Hf1 O8 Si2 Sn1 [Immm, #71] by DFT-PBEsol → volume 10.0 Å³ per atom
ordered Sn0.25Si0.75 [C2/m, #12] by DFT-r2SCAN → volume 23.3 Å³ per atom
Cd4S2TeSe [I-42m] by DFT-PBEsol → volume 27.8 Å³ per atom
ordered W0.4Mo0.6 [C2/m, #12] by DFT-PBE → volume 15.9 Å³ per atom
moganite (SiO2) [C2/c] by SevenNet-0 (machine-learned potential) → volume 13.9 Å³ per atom [experiment: volume 12.67 Å³/atom (298 K, diffraction)]
B1 C5 Li1 [Amm2, #38] by DFT-PBE → volume 9.3 Å³ per atom
Al1 Ga4 O12 Sc3 [R3, #146] by DFT-PBEsol → volume 10.3 Å³ per atom
wurtzite HgTe by SevenNet-l3i5 (machine-learned potential) → volume 37.0 Å³ per atom [experiment: HgTe (F-43m): volume 33.85 Å³/atom (diffraction)]
zinc blende GaAs [F-43m, #216] by DFT-PBE → volume 23.7 Å³ per atom [experiment: volume 22.59 Å³/atom (diffraction)]
ordered Sn0.25Si0.25Ge0.5 [P63mc, #186] by DFT-PBEsol → volume 24.9 Å³ per atom
spinel FeIn2S4 by DFT-PBE → volume 21.7 Å³ per atom
Al2 Ga1 In1 N4 [Pm, #6] by PET-OMAD-S (machine-learned potential) → volume 11.9 Å³ per atom
WMo3N2 [Imm2] by PET-OMAD-S (machine-learned potential) → volume 11.9 Å³ per atom
YSc4N5 [I4/m] by DFT-r2SCAN → volume 12.1 Å³ per atom
ScGaN2 [Pmn21] by DFT-PBEsol → volume 12.6 Å³ per atom
NaCl-type SrS by PBE+D3(BJ) → volume 27.2 Å³ per atom [experiment: volume 27.14 Å³/atom (diffraction)]